{"compound": "BiAlIrO6", "space_group": "P-31c", "method": "r2SCAN", "mean atomic volume [A^3/atom]": 12.1}
{"compound": "ordered Ta0.5Nb1.5Ni", "space_group": "Fmm2", "method": "r2SCAN", "mean atomic volume [A^3/atom]": 15.6}
{"compound": "C8H14O10S2", "space_group": "P21", "method": "r²SCAN+rVV10", "mean atomic volume [A^3/atom]": 9.1}
{"compound": "C18H14N4", "space_group": "P-1", "method": "r²SCAN+rVV10", "mean atomic volume [A^3/atom]": 9.0}
{"compound": "Nb2MoCr", "space_group": "P4/mmm", "method": "r2SCAN", "mean atomic volume [A^3/atom]": 15.9}
{"compound": "Ba6Ga2I3Br", "space_group": "C2/m", "method": "r²SCAN+rVV10", "mean atomic volume [A^3/atom]": 42.3}
{"compound": "Ta2RhPt6", "space_group": "C2/m", "method": "r2SCAN", "mean atomic volume [A^3/atom]": 15.5}
{"compound": "BaMgGa2Al2", "space_group": "P-3m1", "method": "r2SCAN", "mean atomic volume [A^3/atom]": 23.2}
{"compound": "Tl2GaF8", "space_group": "C2/m", "method": "r2SCAN", "mean atomic volume [A^3/atom]": 13.4}
{"compound": "PdPt12In3", "space_group": "P4/mmm", "method": "r2SCAN", "mean atomic volume [A^3/atom]": 15.9}
{"compound": "Rb2Ac2HfS6", "space_group": "C2/m", "method": "r²SCAN+rVV10", "mean atomic volume [A^3/atom]": 31.9}
{"compound": "La6PdGe2", "space_group": "P-62m", "method": "r2SCAN", "mean atomic volume [A^3/atom]": 29.4}
{"compound": "BaSrIr2N2", "space_group": "P-4m2", "method": "r2SCAN", "mean atomic volume [A^3/atom]": 19.6}
{"compound": "Ba8Sr6Ni", "space_group": "R-3", "method": "r2SCAN", "mean atomic volume [A^3/atom]": 59.0}
{"compound": "Rb4KTl3I8", "space_group": "R-3m", "method": "r²SCAN+rVV10", "mean atomic volume [A^3/atom]": 45.5}
{"compound": "AgTi2Se4", "space_group": "P2/m", "method": "r2SCAN", "mean atomic volume [A^3/atom]": 21.9}
{"compound": "trichloroethane", "space_group": "Pnma", "method": "r²SCAN+rVV10", "mean atomic volume [A^3/atom]": 15.5, "expt.": "volume = 16.98 Å³/atom (220 K, diffraction)"}
{"compound": "C12H9N5PtS2", "space_group": "P-1", "method": "r²SCAN+rVV10", "mean atomic volume [A^3/atom]": 11.4}
{"compound": "TiRhGa5", "space_group": "P4/mmm", "method": "r2SCAN", "mean atomic volume [A^3/atom]": 15.9}
{"compound": "C18H16N2O4", "space_group": "P-1", "method": "r²SCAN+rVV10", "mean atomic volume [A^3/atom]": 9.1, "expt.": "volume = 9.92 Å³/atom (293 K, diffraction)"}
{"compound": "Cs3In2PuBr9", "space_group": "C2/m", "method": "r²SCAN+U", "mean atomic volume [A^3/atom]": 40.0}
{"compound": "RbKMg2Bi2", "space_group": "P4mm", "method": "r²SCAN+rVV10", "mean atomic volume [A^3/atom]": 34.2}
{"compound": "PtSc6Se3S2", "space_group": "C2/m", "method": "r2SCAN", "mean atomic volume [A^3/atom]": 19.6}
{"compound": "CsRb2Ge2Cl7", "space_group": "C2/m", "method": "r²SCAN+rVV10", "mean atomic volume [A^3/atom]": 30.9}